Simulation summary

compound, space group, method, formation energy [eV per atom], observed
BaSn5, P6/mmm, vdW-DF3-opt2, -0.4, -
L12 ScPt₃, Pm3̄m, rev-vdW-DF2, -1.1, formation enthalpy -380 kJ/mol